Within HSE06, the Ta-Al-Co compound TaAlCo4 (#216) is found to have an energy of formation of 0.27 eV per atom.
Within PBEsol, the strontium zirconium oxide Sr6ZrO8 (#225) (+4.5% axial strain along [111] at fixed cross-section) is found to have a calculated band gap of 3.56 eV.
Within SevenNet-l3i5 (machine-learned potential), Ti4C3N (Pm-3m) is found to have a volume of 10.1 Å³ per atom.
CsIF6 (#166) was studied in SevenNet-0 (machine-learned potential), where its energy of formation equals -1.91 eV per atom.
Within PBEsol, ZrAgAl2 (P4/mmm) is found to have a density of states within about 0.2 eV of the Fermi level of 0.386 states/eV per atom, a mean Fermi velocity of 5.806 10⁵ m/s, a shear modulus (Hill average) of 64.63 GPa, a Young's modulus (Hill average) of 163.3 GPa, an elastic constant C11 of 184.8 GPa and an elastic constant C12 of 82.62 GPa.
Within DD-r²SCANH, the calcium zinc oxide CaZn2O3 (#186) is found to have a calculated band gap of 3.96 eV.
Within r2SCAN, SbGa3N3As (P3m1) is found to have a density of states within about 0.2 eV of the Fermi level of 0.217 states/eV per atom.
Within r2SCAN, V2CuSi (P4/mmm) (remark: doubtful) is found to have a mean Fermi velocity of 3.826 10⁵ m/s and a resistivity times mean free path, ρλ (along c) of 12.80 10⁻¹⁶ Ω m².
Ni6In2N (Fm-3m) was studied in r2SCAN, where its density of states within about 0.2 eV of the Fermi level equals 0.586 states/eV per atom, its shear modulus (Hill average) equals 56.33 GPa, its Young's modulus (Hill average) equals 152.8 GPa, its elastic constant C11 equals 223.8 GPa, its elastic constant C12 equals 153.4 GPa and its elastic constant C44 equals 77.22 GPa.
Within HSE06+D3, MgTe (R-3m) (+1% uniaxial strain along [11-20]) is found to have a volume of 33.0 Å³ per atom. Experimentally, unstrained MgTe (P63mc) has a volume of 32.42 Å³/atom (diffraction).
CaMnRhAsP (#44) was studied in SG4, where its density of states within about 0.4 eV of the Fermi level equals 0.562 states/eV per atom and its energy of mixing from CaMnRhP2 and CaMnRhAs2 in the I-4m2 structure equals -1.710 meV/atom.
the titanium vanadium carbide TiVC (#109) was studied in r2SCAN, where its lattice constant a equals 6.104 Å, its lattice constant c equals 7.683 Å, its density equals 5.143 g/cm³ and its mean distance to the nearest neighbour equals 2.012 Å.
Ca2InSn (P4/mmm) was studied in r2SCAN, where its volume equals 27.8 Å³ per atom.
the strontium palladium antimonide SrPd2Sb (#166) was studied in r2SCAN, where its volume equals 23.8 Å³ per atom.
Within r2SCAN, Hf2CCd (#160) is found to have a volume of 17.6 Å³ per atom.
Within HSE06, SbGa3Se4S2 (Cm) is found to have an energy of formation of -0.54 eV per atom.